Computed values

SiGe in Cm, (0 1 0) surface plane, 7.9-Å-thick slab passivated with hydrogen by r²SCAN => slab thickness between the outermost non-H nuclei 5.883 Å, smallest separation between two non-hydrogen atoms 2.340 Å
Hf₂Zr₅MoC₄N₄ in Cm, distant dopant pair by SG4 (remark: doubtful: it includes the strain energy of another functional's geometry) => energy change ΔE on forming the pair from isolated defects 0.510 eV
indium(II) telluride in I4/mcm by GGA-PBEsol => length of lattice vector a 8.324 Å, unit-cell parameter c 7.055 Å, ρ 6.588 g/cc, mean distance to the closest neighbouring atom 3.000 Å, minimum distance between any two atoms 2.831 Å; vs measured: a = 8.444, c = 7.136 Å, density = 6.29 g/cm³ (tetragonal)
3C-SiC in F-43m, Fe substituting for Si, 1 in 27 by r2SCAN+rVV10 => substitution energy E_sub 3.8 eV
LaBiRu₂O₆ (lanthanum bismuth ruthenium oxide) in R3 by HISS (remark: doubtful: the average over energy may be far from the value at the Fermi level itself, and can even change the other way) => electronic density of states near the Fermi level (within about 0.4 eV) 0.279 states/eV per atom
Mg-Ir-Cu-In compound Mg₃Ir₂CuIn₃ in P6̄2m, (101̄0) surface plane, 6.6 Å thick by TM => electronic density of states near the Fermi level (within about 0.2 eV) 0.450 states/eV per atom
phosphonium bromide in P4/nmm, 2D form, layer count 1 by HSE06+D3 (remark: doubtful: two programs disagree under rVV10) => thickness d from the bottommost to the topmost atom 2.784 Å
α-Ti in P63/mmc, Ga substituting for Ti, 1 in 36 by optPBE-vdW => electronic density of states near the Fermi level (within about 0.4 eV) 1.303 states/eV per atom
cuprous hydride in P6₃mc, Pt on the Cu site, on 1 of 18 sublattice sites by GGA-PBEsol => substitution energy E_sub 0.0 eV
Fe2ZnAl in I-4m2, (100) surface, 3.6 Å film by PBEsol+DMFT => largest persistent d-electron local moment in the paramagnet 1.718 μ_B, largest instantaneous d-electron local moment 2.286 μ_B, quasiparticle mass enhancement factor m*/m_b 3.704
WTi2VC4 in R-3m, neutral V-on-W antisite, 32-atom cell, from the pure elements by TM (remark: doubtful: it includes the strain energy of another functional's geometry) => formation energy -1.1 eV
Zr₃AlCN in P3̄m1, Ta on the Zr site (next to 3 C), on 1 of 18 sublattice sites by GGA-PBEsol => electronic density of states near the Fermi level (within about 0.4 eV) 0.379 states/eV per atom
TiZn6 in R-3m by SevenNet-0 (machine-learned potential) => volume per atom 16 Å3/atom
TiAuZnAl in P2/m by HSE => electronic density of states near the Fermi level (within about 0.4 eV) 0.445 states/eV per atom
Ta-Nb compound Ta₁₁Nb in Cmmm by GGA-PBEsol => electronic density of states near the Fermi level (within about 0.4 eV) 1.316 states/eV per atom
La-Mo-Ir compound LaMo₁₁Ir₄ in Immm, near pair by MS1 (remark: doubtful: it includes the strain energy of another functional's geometry) => energy change ΔE on forming the pair from isolated defects -0.706 eV
Pt-Au-Ag compound PtAuAg₂ in Pmm2, (1 1 0) surface plane, 4.6 Å thick by vdW-DF-cx => electronic density of states near the Fermi level (within about 0.2 eV) 0.482 states/eV per atom
SnGe (tin germanide) in P6̄m2, neutral Ge vacancy (site 2 of 3), 36 atoms per supercell by r²SCAN => computed HOMO-LUMO gap 0.000 eV
K2PbSSe in P21/m, (010) surface, 8.6 Å film by optB88-vdW => computed direct band gap 2.046 eV
YCuOSe in P4/nmm by r²SCAN => volume per atom 16 Å3/atom
Sr-Pt-In compound Sr₂Pt₂In in C2/c, (1 0 0) surface plane, 9.9 Å thick by AM05 => E_vac − E_F 1.9 eV
Sc-Fe-Ga compound Sc₄FeGa₃ in P4/mmm, (1 1 0) surface plane, 9.1 Å thick by r²SCAN => mean distance to the closest neighbouring atom 2.780 Å, slab thickness between the outermost nuclei 7.179 Å, minimum distance between any two atoms 2.635 Å
TiVMn₂S₈ (titanium vanadium manganese sulfide) in P1̄ by rVV10 (remark: doubtful) => electronic density of states near the Fermi level (within about 0.4 eV) 0.472 states/eV per atom, spin polarization near the Fermi level -44.47 %, largest local spin magnetic moment μ_spin 2.589 μ_B, enthalpy of mixing ΔH_mix from the C2/m end members TiMnS₄ and VMnS₄ 6.058 meV/atom
Sr-Ca-Zn compound Sr₅CaZn₄ in P4/mmm, (1 0 1) surface plane, 11.3 Å thick by r2SCAN+D3(BJ)-ATM => surface energy per unit area 0.8 J/m2